Computed values

Within PBE+U, V$_{2}$Mo$_{4}$InO$_{17}$ (P-3m1) is found to have a volume per atom of 15.7 Å³/atom.
Within DFT-PBE, SiO$_{2}$ (C2/c) is found to have a volume per atom of 15.5 Å³/atom. In experiments on it, the volume is 17.22 Å³/atom (diffraction).
Within PW91, La5Sn3 (P63/mcm) (+3% biaxial strain in the (10-10) plane) is found to have a density of states within about 0.4 eV of the Fermi energy of 1.070 states/eV per atom.
Within DFT-PBE, RuNiGe$_{2}$ (P4/mmm) (+3% (001) biaxial strain) is found to have a unit-cell parameter a of 3.145 Å, a c lattice constant of 5.632 Å, a ρ of 9.095 g/cm3, a mean NN distance of 2.616 Å, a d$_{min}$(Ge–first shell) of 2.600 Å and a distance from germanium to the furthest atom in its first coordination sphere of 3.145 Å.
Within DFT-PBE, Pt$_{5}$SbPb (P4/mmm) is found to have a ρ of 16.41 g/cm3, a mean NN distance of 2.837 Å, a unit-cell parameter a of 4.007 Å, a c lattice constant of 8.222 Å and a mean bond length between the Sb site and its 12 nearest neighbours of 2.869 Å.
Within MACE-MPA-0 (machine-learned potential), V3Re7 (P3m1) (remark: without LO-TO splitting) is found to have a maximum zone-center phonon frequency (no LO-TO splitting) of 198 cm-1.
Within MACE-MPA-0 (machine-learned potential), VNbO4 (Cmmm) (+2% biaxial strain in the (100) plane) is found to have a total energy per atom referenced to zero strain of 10.69 meV per atom and an average in-plane stress (tensile positive) of 7.112 GPa.
14H-SiC (-3.6% (0001) biaxial strain, out-of-plane dimension fixed) was studied in HSE06@PBE, where its calculated electronic band gap equals 2.56 eV. Measurements on unstrained SiC (6H, P63mc) find a band gap of 3.0 eV (UV-Vis-NIR transmission).
Within DFT-PBE, Nb$_{3}$Fe$_{3}$Ga$_{2}$C$_{2}$ (P-4m2) is found to have a volume per atom of 13.6 Å³/atom.
Ta10Ge3Si3 (Fmm2) was studied in DFT (LDA) (remark: doubtful: it includes the strain energy of another functional's geometry), where its heat of formation equals -0.49 eV/atom.
Mn$_{2}$AuIn (P4/mmm) was studied in DFT (LDA), where its magnetization M equals 0.00 μB per atom.
Within DFT-PBE, Li$_{2}$TaNbO$_{6}$ (C2) (+1.5% (001) biaxial strain) is found to have a harmonic average of the effective mass of holes over crystal directions of 1.849 mₑ, a total energy per atom referenced to zero strain of 3.238 meV per atom and an average in-plane stress (tensile positive) of 3.225 GPa.
Zr$_{4}$Mo$_{5}$Fe$_{3}$ (C2/m) (uniaxial strain ε = +2% along [010]) was studied in EAM (force field), where its volume per atom equals 16.6 Å³/atom.
Within WC, TiO$_{2}$ (P3$_{1}$21) (uniaxial strain ε = -1% along [0001]) (remark: doubtful: the cells may differ in a second way, such as a distortion that only some of them made, so their differences needn't come from the stated change) is found to have a volume per atom of 17.4 Å³/atom. In the lab, unstrained TiO2 (P42/mnm) shows a volume of 10.40 Å³/atom (diffraction).
Within HSEsol, α-NaS is found to have a calculated electronic band gap of 1.85 eV.
Within DFT-PBEsol, InGaSb$_{2}$ (P3m1) is found to have a ρ of 5.621 g/cm3, a mean NN distance of 2.703 Å, a unit-cell parameter a of 4.468 Å, a c lattice constant of 21.94 Å and a mean bond length between the Ga site and its 4 nearest neighbours of 2.692 Å.
Within DFT-PBEsol, CuGaAl (Fmmm) is found to have a volume per atom of 14.7 Å³/atom.
Within DFT-r2SCAN, WSe$_{3}$ (P6/mmm) is found to have an elastic tensor component C$_{33}$ of 159.3 GPa, an elastic tensor component C$_{44}$ of 15.89 GPa, a Poisson's ratio ν$_{H}$ in the Hill approximation of 0.279, a longitudinal sound velocity v$_{l}$ (polycrystalline) of 4.446 km/s, a polycrystalline shear wave velocity of 2.462 km/s and a Debye temperature Θ$_{D}$ from the average sound velocity of 256.7 K.
Within DFT-HSE06, CaGaSnH (P3m1) is found to have a calculated electronic band gap of 0.63 eV.
Ca$_{3}$BaS (Pm-3m) was studied in AM05, where its volume per atom equals 35.9 Å³/atom.
Within DFT-PBEsol, Mg$_{2}$Zn$_{3}$O$_{5}$ (R3m) (+0.8% (0001) biaxial strain) is found to have a calculated E$_{g}$^dir of 1.187 eV. Experimentally, Zn0.6Mg0.4O (alloy, wurtzite, P63mc) has an optical gap of 4.35 eV (film, 298 K, approximate, excitonic absorption edge, barrier layers, optical transmittance).
Within DFT-PBEsol, Ti$_{3}$MoSi$_{3}$Ge (Pmm2) (+2.4% (001) biaxial strain) is found to have a distance from germanium to the furthest atom in its first coordination sphere of 2.925 Å and an out-of-plane strain ε$_{⊥}$ for the (001) orientation of -2.285 %.
Within HSE06@PBE, KLiBi$_{2}$O$_{6}$ (R32) (uniaxial strain ε = -2% along [1-100]) is found to have a calculated electronic band gap of 0.85 eV.
Within r²SCAN+D3(BJ), Al$_{2}$NP (P-4m2) (Pm-ordered, unlike-pair fraction 67%) is found to have a ΔE relative to the R3m configuration of -68.67 meV per atom.
A free-standing 2D crystal of GeSc$_{2}$Te$_{4}$ (ε$_{biax}$ = -1.2% in plane) was studied in rev-vdW-DF2, where its mean NN distance equals 2.831 Å, its geometric thickness (center to center of the outermost atoms) equals 11.12 Å, its d$_{min}$(Te–first shell) equals 2.766 Å and its distance from tellurium to the furthest atom in its first coordination sphere equals 3.015 Å.
Within DFT-PBEsol, PdAu (R-3m) (+2.25% (10-10) biaxial strain) is found to have an out-of-plane strain ε$_{⊥}$ for the (10-10) orientation of -2.435 %.
Within PBEsol0, zinc-blende AlP (F-43m) (+2.4% biaxial strain in the (110) plane, other dimensions held) is found to have a calculated electronic band gap of 2.85 eV. In experiments on unstrained AlP (F-43m), the band gap is 2.43 eV.
Within AM05, MgZnSe$_{2}$ (Imma) is found to have a heat of formation of -0.78 eV/atom.
SnC7 (P-43m) was studied in LAK, where its volume per atom equals 8.3 Å³/atom.
Within SevenNet-0 (machine-learned potential), LaNiZnSi (Cmmm) is found to have a volume per atom of 19.2 Å³/atom.
Within DFT-PBE, delafossite PtCoO$_{2}$ (-0.75% (0001) biaxial strain) is found to have a unit-cell parameter a of 2.831 Å, a c lattice constant of 17.98 Å, a ρ of 11.41 g/cm3, a mean NN distance of 1.934 Å, a d$_{min}$(Co–first shell) of 1.908 Å and a distance from cobalt to the furthest atom in its first coordination sphere of 1.908 Å. When unstrained PtCoO2 (delafossite, R-3m) is measured, a = 2.82, c = 17.8 Å.
PdAg$_{2}$Sn (Fm-3m) was studied in revTPSS, where its density of states within about 0.2 eV of the Fermi energy equals 0.342 states/eV per atom and its mean Fermi velocity ⟨v$_{F}$⟩ equals 9.588 10⁵ m/s.